First-principles data

Q: What does PBEsol+DMFT give for iron digermanide (FeGe2) (I4/mcm, No. 140) (uniaxial [001] strain of -2.4%)?
A: The largest lasting moment of a d shell in the paramagnet is 0.939 μB, the largest instantaneous moment of a d shell is 1.893 μB and the mass enhancement of the quasiparticles is 2.703.

Q: What does HSE06+D3 give for CClF3 (Cmc21) (at 6 GPa)?
A: The volume is 12.3 Å³ per atom.

Task: estimate the Hartree-Fock result for In2Al2P3Sb (Pmm2).
Answer: theoretical band gap 6.09 eV

Q: What does HSE06 hybrid DFT give for Ba5Mg (P4/mmm) (remark: doubtful: it includes the strain energy of another functional's geometry)?
A: The formation energy is -0.01 eV per atom.

Task: estimate the AM05 result for PdRb2F2I2 (Pmm2, No. 25) (remark: doubtful).
Answer: hole mass (harmonic mean over directions) 1.317 m_e

Q: What does HSE12s give for Sn4NiCo (R-3m, No. 166)?
A: The density of states within about 0.2 eV of the Fermi level is 0.255 states/eV per atom, the shear modulus (Hill average) is 37.34 GPa, the Young's modulus (Hill average) is 99.76 GPa, the elastic constant C11 is 154.4 GPa, the elastic constant C12 is 74.79 GPa and the elastic constant C13 is 83.98 GPa.

Task: estimate the SevenNet-l3i5+D3(BJ) (machine-learned potential) result for ordered Sc0.25Ga0.25Al0.5N (Cm, No. 8) (uniaxial [001] strain of -2%).
Answer: energy relative to the unstrained cell 2.933 meV/atom and uniaxial stress, positive in tension -3.987 GPa

Task: estimate the r2SCAN meta-GGA result for W2GaC (P63/mmc) (at 6 GPa).
Answer: density of states within about 0.2 eV of the Fermi level 0.484 states/eV per atom

Q: What does HSE06 hybrid DFT give for Cd3Nb (Pm-3m, No. 221)?
A: The volume is 19.6 Å³ per atom.
As measured, it has a volume of 18.72 Å³/atom (diffraction).

Q: What does SCAN give for Rh3CuNi4 (P4/mmm)?
A: The density of states within about 0.2 eV of the Fermi level is 0.983 states/eV per atom, the spin polarisation near the Fermi level is -50.75 % and the largest spin moment on one atom is 1.019 μB.

Task: estimate the HSE06 hybrid DFT result for Ni2BaP2 (I4/mmm, No. 139) (under 3 GPa) (remark: without LO-TO splitting).
Answer: highest zone-center phonon 350 cm⁻¹

Q: What does HSE06 hybrid DFT give for Cu6SnWSe4S4 (Imm2)?
A: The theoretical band gap is 1.44 eV.

Task: estimate the MACE-MPA-0 (machine-learned potential) result for ZnRhHf4 (P4/mmm, No. 123) (+3% biaxial strain parallel to (001)).
Answer: energy relative to the unstrained cell 15.90 meV/atom and mean in-plane stress, positive in tension 4.623 GPa

Q: What does DFT (PBEsol) give for 3C-carborundum (F-43m, No. 216) (+0.5% biaxial strain parallel to (111)) (remark: without LO-TO splitting)?
A: The highest zone-center phonon is 786 cm⁻¹.
In experiments on unstrained SiC (3C (zinc blende), F-43m), the highest zone-centre phonon is 797.5 cm⁻¹ (292 K, FTIR reflectance).

Task: estimate the HSE06 hybrid DFT result for NiRh2Mo3 (P-6m2, No. 187).
Answer: density of states within about 0.2 eV of the Fermi level 0.705 states/eV per atom

Q: What does DFT-LDA give for half-Heusler SnCuMg?
A: The density of states within about 0.4 eV of the Fermi level is 0.347 states/eV per atom.

Q: What does r2SCAN meta-GGA give for LaPbO2Br (I4mm) (-1% biaxial strain in the (001) plane)?
A: The strain normal to the (001) plane is 1.336 %.

Task: estimate the DFT (PBEsol) result for RbCsGeCl4 (I4mm, No. 107) (uniaxial [110] strain of +2%) (remark: doubtful: two programs disagree under PBEsol).
Answer: lowest optical phonon at the zone centre (negative if imaginary) -33.70 cm⁻¹

Q: What does PET-OMAD-S+D3(BJ) (machine-learned potential) give for BiSb3Se4Te2 (Cm, No. 8)?
A: The shear modulus (Hill average) is 20.91 GPa, the Young's modulus (Hill average) is 54.86 GPa, the highest zone-centre vibration of the computed cell is 186.9 cm⁻¹, the energy of mixing from Sb2Se2Te and Bi2Se2Te in the R3m structure is 3.188 meV/atom and the Poisson's ratio (Hill average) is 0.312.

Q: What does r2SCAN meta-GGA give for ScCoSi (P4/nmm)?
A: The bulk modulus is 127 GPa.

Task: estimate the MACE-MPA-0 (machine-learned potential) result for Na3Ag3Sb2 (R-3m).
Answer: bulk modulus 29 GPa

Task: estimate the r²SCAN+D3(BJ) result for γ-elemental nitrogen (under 2 GPa) (remark: doubtful: two programs disagree under rVV10).
Answer: volume 16.0 Å³ per atom

Task: estimate the r2SCAN meta-GGA result for CdBaO2 (Pnma, No. 62).
Answer: static dielectric constant 17.5

Task: estimate the r²SCAN+D3(BJ) result for Y2CaO4 (Cmcm, No. 63).
Answer: formation energy -3.68 eV per atom